Calculated properties

DFT-r2SCAN gives olivine-type Mg2SiS4 (space group Pnma) a r2SCAN-BTE κ_l ∥ a at room temperature of 3.21 W/(m K), a BTE-calculated b-direction phonon thermal conductivity κ_ph at room temperature in r2SCAN of 4.30 W/(m K), a c-axis κ_lat at room temperature from first-principles Boltzmann transport (r²SCAN) of 6.55 W/(m K), a r2SCAN BTE mean free path Λ_50 at 50% thermal conductivity accumulation at room temperature of 29.3 nm, an isotropic average of the lattice thermal conductivity tensor at room temperature without isotopic disorder (phonon Boltzmann equation, r2SCAN meta-GGA) of 4.77 W/(m K) and a 4ph scattering rate Γ_4ph normalised by the total rate for heat-carrying modes at room temperature (BTE with r2SCAN force constants) of 6.0 %.
DFT-r2SCAN predicts that Hf3MoN6 (space group #36) has a r2SCAN-BTE κ_l ∥ a at room temperature of 6.79 W/(m K), a BTE-calculated b-direction phonon thermal conductivity κ_ph at room temperature in r2SCAN of 4.35 W/(m K), a c-axis κ_lat at room temperature from first-principles Boltzmann transport (r²SCAN) of 7.32 W/(m K), a r2SCAN BTE mean free path Λ_50 at 50% thermal conductivity accumulation at room temperature of 46.0 nm, an isotropic average of the lattice thermal conductivity tensor at room temperature without isotopic disorder (phonon Boltzmann equation, r2SCAN meta-GGA) of 6.18 W/(m K) and a 4ph scattering rate Γ_4ph normalised by the total rate for heat-carrying modes at room temperature (BTE with r2SCAN force constants) of 4.5 %.
DFT-r2SCAN gives TaVO4 (space group #109) (remark: without scattering by spins) a r2SCAN-BTE κ_l ∥ a at room temperature of 11.12 W/(m K), a BTE-calculated b-direction phonon thermal conductivity κ_ph at room temperature in r2SCAN of 11.12 W/(m K), a c-axis κ_lat at room temperature from first-principles Boltzmann transport (r²SCAN) of 10.62 W/(m K), an isotropic average of the lattice thermal conductivity tensor at room temperature without isotopic disorder (phonon Boltzmann equation, r2SCAN meta-GGA) of 10.96 W/(m K) and a r2SCAN Boltzmann-transport lattice thermal conductivity κ_l along the best-conducting direction at room temperature of 11.12 W/(m K).
DFT-r2SCAN gives Cu2ZnSiS4 (space group #31) a r2SCAN-BTE κ_l ∥ a at room temperature of 7.62 W/(m K), a BTE-calculated b-direction phonon thermal conductivity κ_ph at room temperature in r2SCAN of 6.52 W/(m K), a c-axis κ_lat at room temperature from first-principles Boltzmann transport (r²SCAN) of 8.58 W/(m K), a r2SCAN BTE mean free path Λ_50 at 50% thermal conductivity accumulation at room temperature of 199.1 nm, an isotropic average of the lattice thermal conductivity tensor at room temperature without isotopic disorder (phonon Boltzmann equation, r2SCAN meta-GGA) of 7.63 W/(m K) and a 4ph scattering rate Γ_4ph normalised by the total rate for heat-carrying modes at room temperature (BTE with r2SCAN force constants) of 13.5 %.
DFT-r2SCAN predicts that antiperovskite Sr3GeO (space group #62) has a r2SCAN-BTE κ_l ∥ a at room temperature of 1.93 W/(m K), a BTE-calculated b-direction phonon thermal conductivity κ_ph at room temperature in r2SCAN of 2.01 W/(m K), a c-axis κ_lat at room temperature from first-principles Boltzmann transport (r²SCAN) of 2.08 W/(m K), a r2SCAN BTE mean free path Λ_50 at 50% thermal conductivity accumulation at room temperature of 9.2 nm, an isotropic average of the lattice thermal conductivity tensor at room temperature without isotopic disorder (phonon Boltzmann equation, r2SCAN meta-GGA) of 2.02 W/(m K) and a 4ph scattering rate Γ_4ph normalised by the total rate for heat-carrying modes at room temperature (BTE with r2SCAN force constants) of 12.3 %.
r2SCAN+rVV10 gives CdInSbTe (space group #160) a r2SCAN-BTE κ_l ∥ a at room temperature of 5.54 W/(m K), a BTE-calculated b-direction phonon thermal conductivity κ_ph at room temperature in r2SCAN of 5.54 W/(m K), a c-axis κ_lat at room temperature from first-principles Boltzmann transport (r²SCAN) of 5.27 W/(m K), a r2SCAN BTE mean free path Λ_50 at 50% thermal conductivity accumulation at room temperature of 111.9 nm, an isotropic average of the lattice thermal conductivity tensor at room temperature without isotopic disorder (phonon Boltzmann equation, r2SCAN meta-GGA) of 5.51 W/(m K) and a 4ph scattering rate Γ_4ph normalised by the total rate for heat-carrying modes at room temperature (BTE with r2SCAN force constants) of 25.0 %.
DFT-r2SCAN gives LuPaO4 (space group #123) a r2SCAN-BTE κ_l ∥ a at room temperature of 10.91 W/(m K), a BTE-calculated b-direction phonon thermal conductivity κ_ph at room temperature in r2SCAN of 10.91 W/(m K), a c-axis κ_lat at room temperature from first-principles Boltzmann transport (r²SCAN) of 9.29 W/(m K), a r2SCAN BTE mean free path Λ_50 at 50% thermal conductivity accumulation at room temperature of 8.6 nm, an isotropic average of the lattice thermal conductivity tensor at room temperature without isotopic disorder (phonon Boltzmann equation, r2SCAN meta-GGA) of 10.38 W/(m K) and a 4ph scattering rate Γ_4ph normalised by the total rate for heat-carrying modes at room temperature (BTE with r2SCAN force constants) of 4.1 %.
r2SCAN+rVV10 gives Cd2GeSe4 (space group #82) a r2SCAN-BTE κ_l ∥ a at room temperature of 4.12 W/(m K), a BTE-calculated b-direction phonon thermal conductivity κ_ph at room temperature in r2SCAN of 4.12 W/(m K), a c-axis κ_lat at room temperature from first-principles Boltzmann transport (r²SCAN) of 2.57 W/(m K), a r2SCAN BTE mean free path Λ_50 at 50% thermal conductivity accumulation at room temperature of 69.2 nm, an isotropic average of the lattice thermal conductivity tensor at room temperature without isotopic disorder (phonon Boltzmann equation, r2SCAN meta-GGA) of 3.69 W/(m K) and a 4ph scattering rate Γ_4ph normalised by the total rate for heat-carrying modes at room temperature (BTE with r2SCAN force constants) of 11.2 %.
DFT-r2SCAN predicts that SrCa2P2 (space group P-3m1) has a r2SCAN-BTE κ_l ∥ a at room temperature of 4.50 W/(m K), a BTE-calculated b-direction phonon thermal conductivity κ_ph at room temperature in r2SCAN of 4.50 W/(m K), a c-axis κ_lat at room temperature from first-principles Boltzmann transport (r²SCAN) of 3.72 W/(m K), a r2SCAN BTE mean free path Λ_50 at 50% thermal conductivity accumulation at room temperature of 34.9 nm, an isotropic average of the lattice thermal conductivity tensor at room temperature without isotopic disorder (phonon Boltzmann equation, r2SCAN meta-GGA) of 4.26 W/(m K) and a 4ph scattering rate Γ_4ph normalised by the total rate for heat-carrying modes at room temperature (BTE with r2SCAN force constants) of 7.4 %.
DFT-r2SCAN predicts that rock-salt CaO (space group #225) has a r2SCAN-BTE κ_l ∥ a at room temperature of 28.28 W/(m K), a BTE-calculated b-direction phonon thermal conductivity κ_ph at room temperature in r2SCAN of 28.28 W/(m K), a c-axis κ_lat at room temperature from first-principles Boltzmann transport (r²SCAN) of 28.28 W/(m K), a r2SCAN BTE mean free path Λ_50 at 50% thermal conductivity accumulation at room temperature of 33.6 nm, an isotropic average of the lattice thermal conductivity tensor at room temperature without isotopic disorder (phonon Boltzmann equation, r2SCAN meta-GGA) of 29.50 W/(m K) and a 4ph scattering rate Γ_4ph normalised by the total rate for heat-carrying modes at room temperature (BTE with r2SCAN force constants) of 10.3 %. Experimentally, it has a thermal conductivity of 27 W/(m K) (300 K) and a thermal conductivity of 14 W/(m K) (ceramic, pore-free).
DFT-r2SCAN predicts that ordered Mg0.5Zn0.5Te0.5Se0.5 (space group #160) has a r2SCAN-BTE κ_l ∥ a at room temperature of 15.27 W/(m K), a BTE-calculated b-direction phonon thermal conductivity κ_ph at room temperature in r2SCAN of 15.27 W/(m K), a c-axis κ_lat at room temperature from first-principles Boltzmann transport (r²SCAN) of 11.45 W/(m K), a r2SCAN BTE mean free path Λ_50 at 50% thermal conductivity accumulation at room temperature of 99.1 nm, an isotropic average of the lattice thermal conductivity tensor at room temperature without isotopic disorder (phonon Boltzmann equation, r2SCAN meta-GGA) of 14.75 W/(m K) and a 4ph scattering rate Γ_4ph normalised by the total rate for heat-carrying modes at room temperature (BTE with r2SCAN force constants) of 14.8 %.
DFT-r2SCAN predicts that Y3ScS6 (space group #58) has a r2SCAN-BTE κ_l ∥ a at room temperature of 1.31 W/(m K), a BTE-calculated b-direction phonon thermal conductivity κ_ph at room temperature in r2SCAN of 1.56 W/(m K), a c-axis κ_lat at room temperature from first-principles Boltzmann transport (r²SCAN) of 3.76 W/(m K), a r2SCAN BTE mean free path Λ_50 at 50% thermal conductivity accumulation at room temperature of 15.4 nm, an isotropic average of the lattice thermal conductivity tensor at room temperature without isotopic disorder (phonon Boltzmann equation, r2SCAN meta-GGA) of 2.22 W/(m K) and a 4ph scattering rate Γ_4ph normalised by the total rate for heat-carrying modes at room temperature (BTE with r2SCAN force constants) of 7.0 %.